When Ti3TaAl2C2 [P3m1] is calculated with DFT-r2SCAN, the volume is 13.9 Å³/atom.
When La2Rh5Cu5 [Cmmm] is calculated with DFT-r2SCAN, the volume is 16.2 Å³/atom.
We ran DFT-r2SCAN on Sr6PdAu2 [Pnnm] and found that its volume is 41.0 Å³/atom.
We ran DFT-r2SCAN on ZnBe2S3 [Cc] and found that its volume is 16.0 Å³/atom.
When CaTi(BO3)2 [R-3] is calculated with HSEsol, the volume is 10.2 Å³/atom.
As measured, RuTe2 (Pnnm) has a volume of 22.66 Å³/atom (diffraction). We ran DFT-r2SCAN on ruthenium ditelluride [C2/m] (no spin) and found that its volume is 24.0 Å³/atom.
We ran DFT-r2SCAN on MgZn2S3 [Cmc2_1] and found that its volume is 20.6 Å³/atom.
When NdThCo4 [R3m] is calculated with DFT-r2SCAN, the volume is 16.3 Å³/atom.
When CaSmAl4 [F-43m] is calculated with DFT-r2SCAN, the volume is 21.0 Å³/atom.
When Ir7Pt [R-3m] is calculated with r²SCAN+rVV10, the volume is 14.2 Å³/atom.
We ran HSE06+D3 on Ga2BiAs [I-42d] and found that its volume is 25.8 Å³/atom.
Experiment gives V9O17 (P-1) a volume of 9.96 Å³/atom (diffraction). When V9O17 [P-1] is calculated with r²SCAN+U, the volume is 10.0 Å³/atom.
When LaNi2Si2 [I4/mmm] is calculated with DFT-r2SCAN, the volume is 16.2 Å³/atom.
Experimentally, TlInSe2 (I4/mcm) has a volume of 27.90 Å³/atom (diffraction). We ran r²SCAN+rVV10 on tetragonal TlInSe2 [I4/mcm] and found that its volume is 27.9 Å³/atom.
When Y2TiO5 [Cmc2_1] is calculated with DFT-r2SCAN, the volume is 14.6 Å³/atom.
When PbSb4S7 [P-3m1] is calculated with HSE06+D3, the volume is 23.3 Å³/atom.
When TaTe5 [Cmcm] is calculated with vdW-DF3-opt2, the volume is 30.4 Å³/atom.
In the lab, Ti5FeSb2 (I4/mcm) shows a volume of 17.76 Å³/atom (diffraction). We ran DFT-r2SCAN on Ti5FeSb2 [I4/mcm] and found that its volume is 17.4 Å³/atom.
In experiments on V2WO6 (P42/mnm), the volume is 10.54 Å³/atom (diffraction). When V2WO6 [P42/mnm] is calculated with r²SCAN+U, the volume is 10.7 Å³/atom.
When PbSnS2 [P2_1/m] is calculated with r²SCAN+rVV10, the volume is 25.3 Å³/atom.
In the lab, ScCd3 (P63/mmc) shows a volume of 21.05 Å³/atom (diffraction). We ran DFT-r2SCAN on ScCd3 [P6_3/mmc] and found that its volume is 21.1 Å³/atom.
We ran r²SCAN+rVV10 on Er3AlC3 [Pmma] and found that its volume is 17.0 Å³/atom.
We ran r²SCAN+rVV10 on La5Fe2B6 [R-3m] and found that its volume is 17.0 Å³/atom.
We ran DFT-r2SCAN on LiCaAlN2 [P2_1/c] and found that its volume is 11.4 Å³/atom.